DFT results

1. Mg$_2$CdTeSe$_2$ [Cc]: r2SCAN (remark: doubtful) harmonic average of the effective mass of holes over crystal directions 0.472 m0
2. Pb$_3$SnSe$_4$ [R-3m]: r2SCAN (remark: without LO-TO splitting) highest phonon wavenumber at q = 0 (without LO–TO splitting) 156 cm^-1
3. wurtzite SiGe [P63mc], +2.4% biaxial strain in the (0001) plane: PET-OMat-S (machine-learned potential) atomic volume 23 A^3/atom
4. LuInB$_2$O$_6$ [R-3]: MS1 harmonic average of the effective mass of holes over crystal directions 1.509 m0, LuBO$_3$–InBO$_3$ mixing energy (R-3c endmembers as reference) -0.462 meV per atom
5. CaF2-type nickel disilicide: vdW-DF3-opt2 lowest Γ-point phonon frequency excluding acoustic modes (imaginary reported as negative) 299.0 cm^-1
6. trigonal TiTlLiF₆ [P312]: PET-OMat-S (machine-learned potential) bulk modulus B$_0$ 26 GPa
7. NaRhSe2 [R-3m]: PBEsol+DMFT largest lasting magnetic moment of any d shell in the paramagnetic regime 0.032 Bohr magnetons, largest instantaneous d-shell magnetic moment 1.163 Bohr magnetons
8. TaRhAgCu [F-43m]: AM05 average DOS within approximately ±0.2 eV of the Fermi level 0.940 states/eV per atom, Fermi velocity averaged over the Fermi surface 2.679 10⁵ m/s
9. Ca5Se4Te [Immm]: r2SCAN lowest Γ-point phonon frequency excluding acoustic modes (imaginary reported as negative) 69.99 cm^-1, average ε$_∞$ 5.267, mean long-wavelength refractive index 2.295
10. Ca5MgSe6 [Cm]: r2SCAN+rVV10 (remark: doubtful: it includes the strain energy of another functional's geometry) E$_f$ -1.9 eV per atom
11. Rb2Ga2SiGe [P-6m2]: LDA atomic volume 28 A^3/atom
12. BaCuBSe$_3$ [C2/m]: r2SCAN E$_f$ -0.9 eV per atom
13. 15R-silicon carbide, at a pressure of 15 GPa: r2SCAN a 3.019 Å, cell length c 37.03 Å, mass per unit volume 3.417 g cm⁻³, mean nearest-neighbor separation 1.848 Å, shortest bond length from Si to its first coordination sphere 1.847 Å, maximum distance from Si to its first-shell neighbors 1.856 Å [lab value: SiC (15R, R3m) at ambient pressure: density = 3.21 g/cm³; SiC (15R1 (cchch stacking), R3m) at ambient pressure: a = 3.073, c = 37.7 Å (hexagonal axes)]
14. NbIrCo$_2$ [P4/mmm], +1.6% (110) biaxial strain: r2SCAN atomic volume 13 A^3/atom
15. CsCl-type FeV, -3% (001) biaxial strain: rSCAN (remark: doubtful) atomic volume 12 A^3/atom [lab value: unstrained FeV (Pm-3m): volume = 12.32 Å³/atom (diffraction)]
16. RbCd$_4$P$_2$As [P4/mmm], in the RbMg$_4$P$_2$As lattice: r2SCAN computed bandgap 0.7 eV
17. Ba$_2$CaAl$_2$As$_4$ [C2/m]: r2SCAN electron effective mass 0.31 m0
18. ZnGaSbTe [R3m]: PET-MAD-S 1.6 (machine-learned potential) E$_f$ -0.4 eV per atom
19. Ta$_4$Cr$_3$ [P6/mmm], under uniaxial strain of +3.6% in the [0001] direction, other dimensions fixed: r2SCAN lowest Γ-point phonon frequency excluding acoustic modes (imaginary reported as negative) 99.52 cm^-1
20. Ni$_3$Co$_2$Cu [P-3m1], in the Ti$_3$Co$_2$Cu lattice: LDA magnetic moment per atom 0.9 μB/atom
21. MoVS$_2$Se$_2$ [P3m1], at a pressure of 2 GPa: HSE12s magnetic moment per atom 0.2 μB/atom
22. NbMoCN [P-6m2]: MN15-L average DOS within approximately ±0.2 eV of the Fermi level 0.302 states/eV per atom
23. ordered HfTa$_{0.5}$Nb$_{1.5}$N$_3$ [R32]: SevenNet-l3i5 (machine-learned potential) lowest Γ-point phonon frequency excluding acoustic modes (imaginary reported as negative) 80.69 cm^-1
24. NOClF$_4$ [I4cm]: r2SCAN+D3(BJ) (remark: doubtful) atomic volume 14 A^3/atom